Computed values

| crystal | space group | case | method | calculated smallest direct gap [eV] | experimental value |
|---|---|---|---|---|---|
| wurtzite ZnS | P63mc | started as wurtzite | r2SCAN meta-GGA | 2.587 | band gap = 3.91 eV (2H, 2 K, gap at Gamma) |
| rhombohedral GaInSc2O6 | R3 | +1.5% equibiaxial strain in (0001) | DFT (PBE) | 3.002 | - |
| trigonal SnSi5C6 | P3m1 | - | DFT (PBEsol) | 2.280 | - |
| CdZnS2 | P3m1 | - | r2SCAN meta-GGA | 1.938 | - |
| monoclinic HZO (HfZrO4) | Pc | - | HSE03 | 5.188 | - |
| tetragonal InPS4 | I-4 | ε_[100] = +3%, uniaxial | HSE06@PBE | 3.436 | unstrained InPS4 (I-4): band gap = 3.44 eV |
| 3R-molybdenum diselenide | - | -3% equibiaxial strain in (0001) | DFT-LDA | 1.524 | unstrained MoSe2 (P63/mmc): smallest direct gap = 1.42 eV (bulk) |
| SbSeS | C2/m | - | vdW-DF-C09 | 0.796 | - |
| rhombohedral BiAsSe2Te | R3m | in the BiSbSe2Te lattice | PBE+D3(BJ) | 0.439 | - |
| rock salt rubidium hydride | - | - | GW (G0W0@PBE) | 5.216 | band gap = 4.91 eV (powder, optical transmission) |
| rhombohedral aluminium carbide | - | -1.5% equibiaxial strain in (0001) | HSE06 hybrid DFT | 2.921 | - |
| orthorhombic NbHf2AlO8 | Cmm2 | in the VHf2NbO8 lattice | DFT (PBE) | 2.438 | - |
| monoclinic GeSi3 | Cm | ε_[001] = -2%, uniaxial | vdW-DF-cx | 0.390 | - |
| orthorhombic PbSrSiGeO6 | Pmmm | - | GW (G0W0@PBE) | 2.704 | - |
| corundum-type indium(III) sulfide | - | - | HSE06 hybrid DFT | 1.455 | In2S3 (β, I41/amd): smallest direct gap = 2.0 eV (300 K, optical) |
| wurtzite beryllium telluride | - | - | WC+SOC | 2.373 | BeTe (F-43m): smallest direct gap = 4.1 eV (298 K) |
| monoclinic dipotassium tungstate (K2WO4) | C2/m | at 12 gigapascals | r2SCANh | 6.336 | - |
| K2SnGeCl6 | Pm | - | HSE06@PBE | 3.947 | - |
| alpha-quartz silicon dioxide | - | - | DFT (PBE) | 5.974 | SiO2 (P42/mnm): optical gap = 8.75 eV (single crystal, 290 K, optical absorption threshold) |
| GeSiO4 | C2 | +3% biaxial strain in the (010) plane, other dimensions held | HSE06 hybrid DFT | 5.389 | - |
| cubic TiHfMgSrO6 | F-43m | at 2 gigapascals | HSEsol | 3.037 | - |
| cubic PbTiO3 | Pm-3m | - | HSE06 hybrid DFT | 2.753 | - |
| rhombohedral aluminum oxide (Al2O3) | R-3 | - | PBE0@PBE | 8.363 | Al2O3 (hR10, R-3c): band gap = 8.7 eV (ceramic, >99% purity) |
| tetragonal Ti3HfO8 | P-42m | in the HfZr3O8 lattice | GW (G0W0@PBE) | 3.328 | - |
| tetragonal HfAl2BaO6 | P4/mmm | - | DFT (PBE) | 2.500 | - |
| trigonal WCs4TeO6 | P3 | [1-100], [11-20] shear strain component = +6.75% | TPSS | 2.444 | - |
| 2H-SiGe | - | - | HSEsol | 1.068 | - |
| K3SbS4 | I-43m | - | PBE+D4 | 2.043 | - |
| tetragonal TiCa2GeN4 | I-4 | - | DFT (PBEsol) | 2.956 | - |
| CdHgTe2 | R3m | - | B3PW91 | 0.530 | - |
| trigonal Ga6In2Se5S3 | P3m1 | -2.25% biaxial strain in (0001), no Poisson relaxation | HSE06@PBE | 1.871 | - |
| high-temperature clinoenstatite (MgSiO3) | C2/c | -2% uniaxial strain along [001] | SCAN | 5.295 | unstrained MgSiO3 (enstatite, Pbca): band gap = 8.8 eV (300 K, normal-incidence specular reflectance) |